Calculations on SbNbAs₂Cl₂ (P3m1) (in the SbNbP₂Cl₂ lattice) with DFT-r2SCAN yield a density of electronic states g(E) within roughly 0.2 eV on either side of the Fermi level of 0.619 states/eV per atom.
Calculations on Pb2ZrTiO6 (P4mm) with DFT-PBEsol yield a cell parameter a of 3.994 Å, a unit-cell edge length c of 8.414 Å, a density of 8.035 g/cc, a mean nearest-neighbor separation of 2.066 Å, a shortest O–neighbor distance in the first coordination shell of 1.776 Å and a maximum first-shell bond length around oxygen of 2.051 Å.
With HSE06@PBE, we obtain for InAl₂P₂As (Imm2) a calculated min. direct gap of 1.883 eV.
With DFT-PBEsol, we obtain for wurtzite InSb (P6₃mc) (+1.5% [0001]/[11-20] shear strain) (remark: without LO-TO splitting) a highest-frequency Γ mode without LO–TO splitting of 175 cm⁻¹. When unstrained InSb (F-43m) is measured, the highest zone-centre phonon is 184.8 cm⁻¹.
With DFT-PBE, we obtain for Ge₃Si₃N₈ (R-3m) (biaxial ε∥ = +0.5%, (0001) plane) a hole conductivity effective mass (directional harmonic mean) of 0.666 m₀, an energy relative to the unstrained structure of 0.762 meV atom⁻¹ and a mean in-plane normal stress in the tension-positive convention of 3.281 GPa.
With MACE-MPA-0 (machine-learned potential), we obtain for KNbNCl (P-6m2) a volume of 16.7 Å³ per atom.
With DFT-PBEsol, we obtain for Ba₂SrTi₃O₉ (Cmmm) (biaxial ε∥ = +0.5%, (001) plane) a volume of 12.4 Å³ per atom.
With DFT-PBEsol, we obtain for Sn₃Ge₃N₈ (Pm) an electron effective mass of 0.16 m₀.
Calculations on Pd3Cd3Sb2 (Pm) (+3% biaxial strain in the (010) plane) with PET-OMat-S (machine-learned potential) yield an energy relative to the unstrained structure of 6.309 meV atom⁻¹ and a mean in-plane normal stress in the tension-positive convention of 1.371 GPa.
With DFT-PBEsol, we obtain for TiMoCo₄ (F-43m) (uniaxial strain ∥ [111]: +1.5%, transverse dimensions constant) a mean nearest-neighbor separation of 2.448 Å, a shortest Co–neighbor distance in the first coordination shell of 2.307 Å and a maximum first-shell bond length around cobalt of 2.348 Å.
With DFT-PBEsol, we obtain for a two-dimensional (2D) nanosheet of BiSbSeTe₂ (uniaxial strain εxx = -1.5%, x ∥ shortest lattice vector) a valence band maximum below the vacuum level of 5.06 eV.
Calculations on CsRbSiBrI₅ (Imm2) (biaxial ε∥ = +1.6%, (001) plane) with GLLB-SC (remark: doubtful) yield a hole conductivity effective mass (directional harmonic mean) of 0.971 m₀.
Calculations on Bi2MnFeO6 (R3) with RPBE (remark: doubtful: the run may have ended in a false, metastable or unconverged electronic or spin state) yield a density of electronic states g(E) within roughly 0.2 eV on either side of the Fermi level of 0.973 states/eV per atom, a degree of spin polarisation around EF of 1.98 % and a maximum spin magnetic moment on a single atom of 0.258 Bohr magnetons.
Calculations on AuTeI (P21/c) (-1.5% biaxial strain in the (010) plane) with PBE+D3(BJ) yield a cell parameter a of 6.937 Å, a unit-cell edge length b of 7.683 Å, a unit-cell edge length c of 7.310 Å, a density of 7.991 g/cc, a mean nearest-neighbor separation of 2.676 Å and a shortest Te–neighbor distance in the first coordination shell of 2.663 Å. In experiments on AuTeI (P21/c), a = 7.313, b = 7.624, c = 7.255 Å (crystal structure determination, on the paper's own axes).
With DFT-PBEsol, we obtain for perovskite EuTiO₃ (Pm-3m) (biaxial ε∥ = +1%, (001) plane) a density of 6.953 g/cc, a mean nearest-neighbor separation of 2.105 Å, a shortest Eu–neighbor distance in the first coordination shell of 2.749 Å, a maximum first-shell bond length around europium of 2.770 Å and an out-of-plane strain ε⊥ for the (001) orientation of -0.576 %. In experiments on unstrained EuTiO3 (perovskite type, Pm-3m), the density is 6.952 g/cm³ (X-ray cell volume).
With AM05, we obtain for HgZnS2 (P3m1) a calculated Eg of 0.36 eV.
With DFT-PBE, we obtain for matlockite-type BaFCl (P4/nmm) a volume of 24.3 Å³ per atom. As measured, it has a volume of 23.25 Å³/atom (diffraction).
Calculations on Sc₂Ru₃Pd₃C₂ (P-4m2) with PET-OMat-S (machine-learned potential) (remark: without LO-TO splitting) yield a highest-frequency Γ mode without LO–TO splitting of 599 cm⁻¹.
Calculations on ZrWS₄ (P-6m2) with GFN1-xTB (tight binding) (remark: doubtful: it relaxed to a cell whose proportions differ from the given one's by over 8%) yield a C33 of 78.66 GPa and a C44 of 9.02 GPa.
Calculations on AuCuSn₈ (C222) ([100] axis strained uniaxially by -2%) with DFT-PBE yield a density of electronic states g(E) within roughly 0.2 eV on either side of the Fermi level of 0.423 states/eV per atom.
With SCAN, we obtain for Sb₂GaP₃ (P3m1) (remark: doubtful: the gap is so narrow that the bands may be inverted) a hole conductivity effective mass (directional harmonic mean) of 0.432 m₀.
With PET-OMat-S (machine-learned potential), we obtain for HfTa3NbC5 (Imm2) (-1.5% biaxial strain in the (001) plane) a volume of 11.3 Å³ per atom.
With DFT-PBE, we obtain for BaPtAs (P213) a density of electronic states g(E) within roughly 0.4 eV on either side of the Fermi level of 0.422 states/eV per atom.
Calculations on Heusler TiFe2Sn (Fm-3m) (+1% biaxial strain in the (001) plane, other dimensions held) with DFT-PBE yield an energy relative to the unstrained structure of 3.522 meV atom⁻¹ and a mean in-plane normal stress in the tension-positive convention of 4.226 GPa.
Calculations on RbInSe (Cmcm) with DFT-PBE yield a calculated Eg of 0.00 eV.
With DFT-PBEsol, we obtain for LiInCl₄ (R-3m) a lowest zone-center optical phonon frequency (negative if imaginary) of -89.16 cm⁻¹.
Calculations on alpha-PbO (P4/nmm) with MACE-MPA-0+D3(BJ) (machine-learned potential) yield a volume of 20.9 Å³ per atom. Experiment gives it a volume of 19.84 Å³/atom (diffraction).
Calculations on GaAl₆NAs₆ (Imm2) with PET-OMAD-S+D3(BJ) (machine-learned potential) yield a Hill-averaged shear modulus GH of 39.78 GPa, an isotropic Young's modulus in the Voigt–Reuss–Hill (VRH) scheme of 102.7 GPa, a ν_VRH of 0.291, an estimated Vickers hardness (empirical correlation) of 6.006 GPa, a longitudinal wave speed cL in a polycrystal of 5.699 km/s and a polycrystalline transverse sound velocity of 3.096 km/s.
Calculations on Hf₄Ir₇Co (C2/m) with DFT-r2SCAN (remark: doubtful: it includes the strain energy of another functional's geometry) yield a formation energy per atom of -0.67 eV per atom.
With DFT-PBE, we obtain for a two-dimensional (2D) nanosheet of HfSeTe (under an in-plane biaxial strain of +4.8%) (remark: doubtful) an E_vac − E_CBM of 4.70 eV.
With SevenNet-0 (machine-learned potential), we obtain for Au₃Fe (C2/m) (remark: doubtful: it relaxed to a cell whose proportions differ from the given one's by over 8%) a formation energy per atom of 0.13 eV per atom.
Calculations on cubic Fe₃O₄ (biaxial ε∥ = -1.6%, (001) plane) with DFT-PBEsol yield a volume of 10.0 Å³ per atom. Measurements on unstrained Fe3O4 (Fd-3m) find a volume of 10.56 Å³/atom (diffraction).